First-principles data

## Zr2SnPtS8 [C2/m, monoclinic]
optB88-vdW results
hole mass (harmonic mean over directions): 0.558 m_e

## InGa2AlSb4 [Pm], Pb substituting for In, 1 in 4
HSE06+D3(BJ) results
largest spin moment on one atom: 0.069 μB

## AuGa [Pnma, orthorhombic], (001) slab, d_slab = 6.3 Å
DFT (r2SCAN) results
remark: doubtful
density of states within about 0.2 eV of the Fermi level: 0.381 states/eV per atom

## In2GaAlO6 [R3, rhombohedral], neutral Ga antisite on the Al site, 40 atoms per supercell
DFT-PBE results
calculated widest gap near the Fermi level: 1.964 eV
calculated gap between filled and empty levels: 1.964 eV

## ScZn12 [C2/m, monoclinic], neutral H interstitial, 26 atoms per supercell
DFT-PBEsol results
largest shift of a host atom: 0.280 Å

## Ni2GeSi [Pmc2_1, orthorhombic]
DFT-PBEsol results
density of states within about 0.2 eV of the Fermi level: 0.254 states/eV per atom

## BN (boron nitride) [P-6m2, hexagonal], 2D form, 3 monolayers
PBE0@PBE results
calculated band gap: 6.5 eV
experiment: BN (P-6m2): optical gap 5.83 eV (film, 1 layer, UV-vis absorption)

## ZnSiO3 (zinc metasilicate) [Cm, monoclinic], neutral vacancy on the Si sublattice (4-fold site), 30-atom supercell, elemental reference states
DFT-PBEsol results
formation energy: 10.0 eV

## stishovite (silica) [P4_2/mnm, tetragonal]
B3LYP results
calculated widest gap near the Fermi level: 8.016 eV
calculated gap between filled and empty levels: 8.016 eV
experiment: optical gap 8.75 eV (single crystal, 290 K, optical absorption threshold)

## TlInTe5 [I-4, tetragonal]
LDA (VWN) results
remark: doubtful: it includes the strain energy of another functional's geometry
energy of mixing from In2Te5 and Tl2Te5 in the I4/m structure: 1.331 meV/atom

## FeCoNi [I4mm]
SevenNet-0 (machine-learned potential) results
remark: doubtful: it relaxed to a cell whose proportions differ from the given one's by over 8%
volume: 11 Å³ per atom

## InGa2As2Bi [P3m1], (11-20) surface, 8.6 Å film
PBE+D3(BJ) results
ionization potential: 4.5 eV